First-principles data

| Compound | Space group | Case | Functional | Remark | Volume per atom [Å³/atom] | measured |
|---|---|---|---|---|---|---|
| CuFeO₂ (copper(I) ferrite) | C2/m, no. 12 | -1.2% (001) biaxial strain | MACE-MPA-0 (machine-learned potential) | doubtful | 12 | unstrained CuFeO2 (R-3m): volume = 11.41 Å³/atom (diffraction) |
| MnNiCa₃O₆ | R3̄c, no. 167 | -1.2% (112̄0) biaxial strain | MACE-MPA-0 (machine-learned potential) | not the ground state | 12 | - |
| Ca2Co2SiN | Immm | - | PBEsol | - | 16 | - |
| Zr4Hf5Ti3V4 | I4mm | - | PBEsol | - | 18 | - |